With HSE, we obtain for Se on the P site (site 1 of 6) in In<sub>4</sub>Al<sub>3</sub>P<sub>6</sub>Sb (P1) (substituted fraction x = 1/12) a theoretical largest spacing between adjacent energy levels near the Fermi level of 1.578 eV and a theoretical energy separation between the highest filled and lowest empty states of 0.000 eV.
With HSE, we obtain for a neutral vacancy on the Hg sublattice in Cd<sub>2</sub>HgSeTe<sub>2</sub> (C2) (calculated in a cell of 24 atoms) a theoretical largest spacing between adjacent energy levels near the Fermi level of 0.703 eV and a theoretical energy separation between the highest filled and lowest empty states of 0.000 eV.
With HSE, we obtain for Pb on the Bi site in YBiO<sub>3</sub> (C2/c) (substituted fraction x = 1/8) a theoretical largest spacing between adjacent energy levels near the Fermi level of 2.365 eV, a theoretical energy separation between the highest filled and lowest empty states of 1.347 eV, a total magnetization of the cell of 1 μB and a highest spin magnetic moment among all atomic sites of 0.255 μB. Measurements on YBiO3 (defective fluorite-type cubic, Fm-3m) find a smallest direct gap of 3.6 eV (film, spectroscopic ellipsometry and optical transmission).
Calculations on a neutral vacancy on the Te sublattice (site 3 of 3) in Pb<sub>4</sub>SnSe<sub>2</sub>Te<sub>3</sub> (Imm2) (calculated in a cell of 30 atoms) with DD-RSH-CAM yield a theoretical largest spacing between adjacent energy levels near the Fermi level of 0.424 eV and a theoretical energy separation between the highest filled and lowest empty states of 0.424 eV.
With HSE03, we obtain for P substituting for O (4-fold site) in K2Al2O3F2 (C2/m) (1 in 12) (remark: doubtful) a theoretical largest spacing between adjacent energy levels near the Fermi level of 2.070 eV.
Calculations on a neutral I interstitial in Rb2CoI4 (P21/m) (28-atom cell) with evGW@r²SCAN yield a theoretical largest spacing between adjacent energy levels near the Fermi level of 2.640 eV and a theoretical energy separation between the highest filled and lowest empty states of 2.640 eV.
Calculations on Sn substituting for In in a sheet of In2Po5 (1 in 10) with HSE yield a theoretical largest spacing between adjacent energy levels near the Fermi level of 0.684 eV and a theoretical energy separation between the highest filled and lowest empty states of 0.000 eV.
Calculations on Cs on the Ba site (next to 4 Cl and 2 Si) in Ba<sub>4</sub>SiCl<sub>4</sub> (C2/m) (substituted fraction x = 1/12) with mBEEF yield a theoretical largest spacing between adjacent energy levels near the Fermi level of 0.589 eV and a theoretical energy separation between the highest filled and lowest empty states of 0.000 eV.
With HSE, we obtain for RbRuCl<sub>6</sub> (R-3m) a theoretical largest spacing between adjacent energy levels near the Fermi level of 1.821 eV, a theoretical energy separation between the highest filled and lowest empty states of 1.821 eV and a highest spin magnetic moment among all atomic sites of 2.041 μB.
Calculations on Zr<sub>2</sub>TiGeO<sub>8</sub> (Cmm2) with DFT-LDA yield a theoretical largest spacing between adjacent energy levels near the Fermi level of 2.108 eV and a theoretical energy separation between the highest filled and lowest empty states of 2.108 eV.
With HSE, we obtain for vanadium on the Zr site in m-ZrO<sub>2</sub> (substituted fraction x = 1/8) a theoretical largest spacing between adjacent energy levels near the Fermi level of 3.360 eV, a theoretical energy separation between the highest filled and lowest empty states of 3.360 eV and a total magnetization of the cell of 1 μB. In experiments on undoped ZrO2 (P21/c), the band gap is 5.5 eV.
Calculations on Sn on the Ga site (site 2 of 2) in Ga<sub>3</sub>Al<sub>4</sub>BN<sub>8</sub> (Cm) (substituted fraction x = 1/12) with GGA-PBEsol yield a theoretical largest spacing between adjacent energy levels near the Fermi level of 2.153 eV and a theoretical energy separation between the highest filled and lowest empty states of 0.000 eV.
With HSE, we obtain for a neutral N self-interstitial in Ga<sub>7</sub>AlN<sub>5</sub>P<sub>3</sub> (Pm) (calculated in a cell of 32 atoms) a theoretical largest spacing between adjacent energy levels near the Fermi level of 0.491 eV, a theoretical energy separation between the highest filled and lowest empty states of 0.491 eV, a total magnetization of the cell of 1 μB and a highest spin magnetic moment among all atomic sites of 0.351 μB.
With DD-RSH-CAM, we obtain for 2H-MoS<sub>2</sub> a theoretical largest spacing between adjacent energy levels near the Fermi level of 1.443 eV and a theoretical energy separation between the highest filled and lowest empty states of 1.443 eV.
Calculations on the neutral Li interstitial in In<sub>2</sub>Ga<sub>3</sub>As<sub>4</sub>Sb (I-4m2) (calculated in a cell of 30 atoms) with HSE yield a theoretical largest spacing between adjacent energy levels near the Fermi level of 0.514 eV and a theoretical energy separation between the highest filled and lowest empty states of 0.000 eV.
Calculations on Cd<sub>2</sub>ZnS<sub>2</sub>Se (Cm) with HSE06+D3(BJ) yield a theoretical largest spacing between adjacent energy levels near the Fermi level of 2.231 eV and a theoretical energy separation between the highest filled and lowest empty states of 2.231 eV.
With WC, we obtain for a neutral vacancy on the Br sublattice in KHBr<sub>2</sub> (P6<sub>3</sub>/mmc) (calculated in a cell of 32 atoms) a theoretical largest spacing between adjacent energy levels near the Fermi level of 2.054 eV and a theoretical energy separation between the highest filled and lowest empty states of 2.054 eV.
Calculations on Ge substituting for Pb in α-PbO2 (Pbcn) (1 in 8) with HSE yield a theoretical largest spacing between adjacent energy levels near the Fermi level of 0.331 eV and a theoretical energy separation between the highest filled and lowest empty states of 0.331 eV. Measurements on undoped PbO2 (β, P42/mnm) find an optical gap of 1.7 eV.
With GW (G0W0 from r²SCAN), we obtain for reidite (ZrSiO4) (I41/a) a theoretical largest spacing between adjacent energy levels near the Fermi level of 6.366 eV and a theoretical energy separation between the highest filled and lowest empty states of 6.366 eV. When ZrSiO4 (amorphous) is measured, the band gap is 6.0 eV.
With HSE, we obtain for Sc<sub>4</sub>In<sub>2</sub>AlN<sub>7</sub> (Imm2) a theoretical largest spacing between adjacent energy levels near the Fermi level of 2.412 eV and a theoretical energy separation between the highest filled and lowest empty states of 2.412 eV.
With rVV10, we obtain for K on the Sr site (site 2 of 2) in Sr<sub>3</sub>Bi<sub>2</sub>S<sub>4</sub>Te<sub>2</sub> (R-3m) (substituted fraction x = 1/9) (remark: doubtful: it relaxed to a cell whose proportions differ from the given one's by over 8%) a theoretical largest spacing between adjacent energy levels near the Fermi level of 0.970 eV and a theoretical energy separation between the highest filled and lowest empty states of 0.000 eV.
With MGGAC, we obtain for Cr on the Si site in HP3-SiS<sub>2</sub> (substituted fraction x = 1/8) a theoretical largest spacing between adjacent energy levels near the Fermi level of 1.378 eV and a theoretical energy separation between the highest filled and lowest empty states of 0.244 eV.
Calculations on neutral antisite Se on the Sb sublattice (site 2 of 4) in Bi<sub>2</sub>Sb<sub>4</sub>Se<sub>4</sub>Te<sub>5</sub> (P1) (calculated in a cell of 30 atoms) with r²SCAN+D3(BJ)-ATM yield a theoretical largest spacing between adjacent energy levels near the Fermi level of 0.423 eV and a theoretical energy separation between the highest filled and lowest empty states of 0.000 eV.
With HSE, we obtain for Sb substituting for P (site 1 of 6) in Ga7P6As (Cm) (1 in 12) a theoretical largest spacing between adjacent energy levels near the Fermi level of 2.015 eV and a theoretical energy separation between the highest filled and lowest empty states of 2.015 eV.
Calculations on Y on the Sr site in SrV<sub>2</sub>O<sub>5</sub> (P2<sub>1</sub>/m) (substituted fraction x = 1/4) with r²SCAN+rVV10 yield a theoretical largest spacing between adjacent energy levels near the Fermi level of 0.793 eV and a theoretical energy separation between the highest filled and lowest empty states of 0.000 eV.
Calculations on Ge6SSeTe4 (#6) with HSE yield a theoretical largest spacing between adjacent energy levels near the Fermi level of 0.388 eV and a theoretical energy separation between the highest filled and lowest empty states of 0.388 eV.
Calculations on P on the S site (site 1 of 3) in Zn<sub>2</sub>SSe (Pmm2) (substituted fraction x = 1/6) with HSE (remark: doubtful: the k-mesh, or the interpolation on it, may be too coarse) yield a theoretical largest spacing between adjacent energy levels near the Fermi level of 2.489 eV.
Calculations on Se on the Br site (3-fold site) in Rb<sub>2</sub>PoBr<sub>6</sub> (I4/m) (substituted fraction x = 1/24) with r²SCAN (remark: doubtful) yield a theoretical largest spacing between adjacent energy levels near the Fermi level of 1.640 eV.
Calculations on Ga<sub>8</sub>Te<sub>3</sub>Se<sub>4</sub>S (P1) with PBE0 yield a theoretical largest spacing between adjacent energy levels near the Fermi level of 1.670 eV and a theoretical energy separation between the highest filled and lowest empty states of 1.670 eV.
With GW (G0W0 from r²SCAN), we obtain for Zr on the Hg site in wurtz-stannite Cu<sub>2</sub>HgSiS<sub>4</sub> (substituted fraction x = 1/4) a theoretical largest spacing between adjacent energy levels near the Fermi level of 0.944 eV and a theoretical energy separation between the highest filled and lowest empty states of 0.944 eV.
Calculations on As substituting for Ge in ilmenite-type MgGeO3 (R-3) (1 in 8) with DD-r²SCANH yield a theoretical largest spacing between adjacent energy levels near the Fermi level of 3.586 eV, a theoretical energy separation between the highest filled and lowest empty states of 2.541 eV, a total magnetization of the cell of 1 μB and a highest spin magnetic moment among all atomic sites of 0.259 μB. Measurements on undoped MgGeO3 (Pbca) find an optical gap of 5.68 eV (polycrystal, 295 K, diffuse reflectance).
Calculations on S on the O site in KTaO<sub>3</sub> (Pm-3m) (dopant: S, 2.38%) with HSE yield a theoretical largest spacing between adjacent energy levels near the Fermi level of 2.828 eV and a theoretical energy separation between the highest filled and lowest empty states of 2.828 eV. As measured, undoped KTaO3 (perovskite, Pm-3m) has a band gap of 3.5 eV.